Simulation summary

copper indium oxide (CuInO2) [P4mm] by DFT-PBE → N(E) within ~0.2 eV of EF 0.366 states/eV per atom, mean Fermi speed 4.900 10⁵ m/s
WMoRuB2 [Cmmm] by DFT-r2SCAN → N(E) within ~0.2 eV of EF 0.673 states/eV per atom
hcp Ni [P63/mmc] by WC → N(E) within ~0.2 eV of EF 2.050 states/eV per atom, mean Fermi speed 1.961 10⁵ m/s, electron spin polarization in an energy window around EF -83.58 %, highest spin moment of any atom 0.698 μB; vs lab value: Ni (Fm-3m): ordered moment = 0.62 μB (for Ni, neutron scattering)
intermetallic Fe7Ru [Im-3m] by DFT (LDA) → N(E) within ~0.2 eV of EF 1.153 states/eV per atom, electron spin polarization in an energy window around EF 37.75 %, highest spin moment of any atom 2.181 μB